At the HSE06 level, rhombohedral LaNiO3 ([1-100] axis strained uniaxially by +2.4%) shows a calculated band-gap energy of 0.00 eV. Experiment gives unstrained LaNiO3 (R-3c) a band gap of 0 eV (a metal, no gap).
At the HISS level, ScRh4Ga3 (#166) shows a calculated band-gap energy of 0.00 eV.
At the r2SCAN level, CrRu3Co2 (Amm2) shows a calculated band-gap energy of 0.00 eV.
According to PBEsol, Mg6SnSiO2 (#123) has a calculated band-gap energy of 0.00 eV.
According to TASK, Na3Ag3As2 (#166) ([1-100] axis strained uniaxially by +3.6%) has a calculated band-gap energy of 1.18 eV.
At the HSE06 level, orthorhombic inverse perovskite Ca3SiO (#62) ((010) in-plane biaxial strain of +1%) shows a calculated band-gap energy of 0.60 eV. Experiment gives unstrained Ca3SiO (Pnma) a band gap of 0.87 eV (powder, diffuse reflectance).
At the r2SCAN+SOC level, La4Pd3Rh (P-1) (P1 order with 50% unlike pairs) shows a calculated band-gap energy of 0.00 eV.
According to PBEsol, Al2GaPAs2 (#44) has a calculated band-gap energy of 1.33 eV.
According to B1WC, AgTlBr2Cl2 (#8) has a calculated band-gap energy of 1.99 eV.
According to HISS, Eu2H3Cl (#164) ((0001) in-plane biaxial strain of +1.6%) has a calculated band-gap energy of 1.92 eV.
According to HSE12s, SrAgZn (#189) has a calculated band-gap energy of 0.00 eV.
According to HSE06, Mg2SiS4 (#164) ([11-20] axis strained uniaxially by +2%) has a calculated band-gap energy of 3.31 eV.